Computed values

Experimentally, Mo2GaC (P63/mmc) has a superconducting temperature of 4 K (roughly). According to isotropic Eliashberg theory in r2SCAN, Mo2GaC MAX phase (P63/mmc) has a r2SCAN superconducting transition temperature from isotropic Eliashberg theory of 9.8 K.